We ran HSE on CaCe2ZrO6 in R-3 (remark: doubtful) and found that its calculated band gap is 3.25 eV.

We ran HSE on tetragonal GeAs and found that its calculated band gap is 0.00 eV. Experimentally, GeAs (monoclinic layered, C2/m) has a band gap of 0.8 eV (single crystal, 77 K, scanning tunnelling spectroscopy).

We ran MS-PBEl on Ti2Nb3CN4 in P-6m2 and found that its calculated band gap is 0.00 eV.

When ordered AlP0.25As0.5Sb0.25 in R3m (+3% uniaxial strain along [0001]) is calculated with HSE, the calculated band gap is 0.91 eV.

When ordered Sc0.25In0.5Ga0.25N in C2/m is calculated with DD-RSH-CAM, the calculated band gap is 1.96 eV.

When SnCdSeTe in Pmc21 (on the lattice of SnGeSeTe) is calculated with HSEsol, the calculated band gap is 0.00 eV.

We ran PBEsol+SOC on TiAgAl in P63/mmc (on the lattice of TiPdAl) and found that its calculated band gap is 0.00 eV.

When Ga4BSb5 in I-4m2 is calculated with HSE, the calculated band gap is 0.50 eV.

When ScZn3GaSe6 in R3m is calculated with HSE, the calculated band gap is 0.30 eV.

When YbHgSn in P63mc (+2% biaxial strain in the (0001) plane) is calculated with HSE03, the calculated band gap is 0.00 eV.

When Ag2Cu2BiSb in P-4m2 is calculated with HISS, the calculated band gap is 0.00 eV.

We ran HSE on Hg3PI3 in Pm and found that its calculated band gap is 1.47 eV.